Compound; Space group; Theory; Remark; Result; lab value
sulvanite Cu3VS4; P-43m; r2SCAN+rVV10; -; volume 19.0 Å³/atom; volume 19.59 Å³/atom (diffraction)
SrMgVN3; P21/c; r²SCAN; -; "density 3.97 g/cm³; energy above competing phases 30 meV/atom; cohesive energy 4.98 eV/atom"; -
Ca2CrTiO6 (calcium chromium titanium oxide); P2_1/c, monoclinic; r²SCAN; -; formation energy -3.06 eV/atom; -
Ba3SrNb2O9; P-3m1; r²SCAN; -; computed least direct gap 3.51 eV; -
F3 O3 V2; Pm, monoclinic; r2SCAN+U+rVV10; -; formation energy -2.54 eV/atom; -
Pt2P; Fm-3m; GGA-PBE; -; "density 14.60 g/cm³; energy above competing phases 211 meV/atom; cohesive energy 5.08 eV/atom; states at Fermi level 1.01 per eV per atom"; -
CsSmS2; R-3m; r2SCAN+rVV10; 4f moments left out; magnetic moment 0.00 μB/atom; -
Ni2In-type calcium hydride; P6_3/mmc, hexagonal; AFQMC on cohesion (with the RPA's size correction); -; "cohesive energy by AFQMC 2.74 eV per atom; share of the cohesive energy that comes from correlation 27 %"; CaH2 (Pnma): cohesive energy 2.75 eV per atom
Ba4(Se2)(SeH)2F4; I4/mmm; G0W0 from HSE06; -; "least direct gap by G0W0 from HSE06 4.00 eV; excess of the least direct gap over the band gap by G0W0 from HSE06 0.00 eV"; -
intermetallic GdRhPb2; Cmcm, orthorhombic; r²SCAN; -; "largest atomic moment 7.07 μB; magnetisation 0.00 T; size of the spin polarisation at Fermi level 0.0 %; lead of parallel spins over the best other order -7 meV per magnetic atom"; -
intermetallic ZrTiSn; P6_3/mmc, hexagonal; r²SCAN; -; formation energy -0.48 eV/atom; -
Ag2 Ge1 S3; Cc, monoclinic; r²SCAN; -; electronic permittivity by r2SCAN 6.85; -